Al3CW8 [P422, No. 89]; MS-PBEl; computed band gap E_g: 0.0 eV
SSeZr [Pnma, No. 62]; HSE06; computed band gap E_g: 1.5 eV [lab value: SSeZr (alloy, P-3m1): band gap = 1.32 eV (optical absorption)]
AlSCl [R3m]; vdW-DF-cx; computed band gap E_g: 3.6 eV
Cs2KRbAu2P2 [Pm], at 8 GPa; HSE06; computed band gap E_g: 1.1 eV
NaLi2BrI2 [I4/mmm], at 2 GPa; PBEsol; computed band gap E_g: 4.2 eV
Au4Ti [I4/m, No. 87]; optB88-vdW; computed band gap E_g: 0.0 eV
Ba2CdS4Sr [Cmmm, No. 65]; GW (G0W0@r2SCAN); computed band gap E_g: 2.6 eV
Ag2AlGaS6Zn2 [P1, No. 1]; r2SCAN50; computed band gap E_g: 4.9 eV
Ba5CaO2Si2 [Imm2, No. 44]; HSE06; computed band gap E_g: 0.2 eV
AgInSn2 [P4/mmm, No. 123], +6.75% shear deformation between [100] and [001]; HSE06; computed band gap E_g: 0.0 eV
Al3InO8Zn2 [R-3m, No. 166]; LDA (VWN); computed band gap E_g: 2.8 eV
alpha-GeTe [R3m], at 0.5 GPa; HSE06; computed band gap E_g: 0.7 eV [lab value: GeTe (R3m) at ambient pressure: optical gap = 0.8 eV (crystalline, approximate absorption edge, probably Burstein-shifted above the true gap)]
BiLaO4 [C2/c, No. 15]; M06-SX; computed band gap E_g: 3.2 eV
CLu4S3 [I4/mmm, No. 139], cell parameters taken from Sc4CS3; WC; computed band gap E_g: 0.0 eV
Rh2CuGa [Fm-3m]; LDA+SOC; computed band gap E_g: 0.0 eV
LiAlS2 [P63/mmc]; evGW@r2SCAN; computed band gap E_g: 3.9 eV
Sr2CoZnO2Se2 [P3m1], -1% uniaxial strain along [11-20]; r2SCAN (remark: not the ground state); computed band gap E_g: 1.0 eV
ordered Na2Se0.75S0.25 [Pm-3m, No. 221]; LDA; computed band gap E_g: 2.0 eV
Al2NP [R3m, No. 160], (0001) in-plane biaxial strain of -1.5%; LDA; computed band gap E_g: 0.0 eV
Pb3S2Se2Sn [Cmmm, No. 65], 2 GPa; HSE06; computed band gap E_g: 0.0 eV
K2MgCdAs2 [P-4m2]; HSE06; computed band gap E_g: 1.3 eV
α-AgGaO2; ωB97X; computed band gap E_g: 7.0 eV [lab value: band gap = 2.4 eV (α)]
Pb2SSe3Sn2 [Pmm2, No. 25], -1.5% axial strain in the [010] direction; LDA; computed band gap E_g: 0.0 eV
B2O9S2 [C2, No. 5]; SCAN+rVV10; computed band gap E_g: 7.7 eV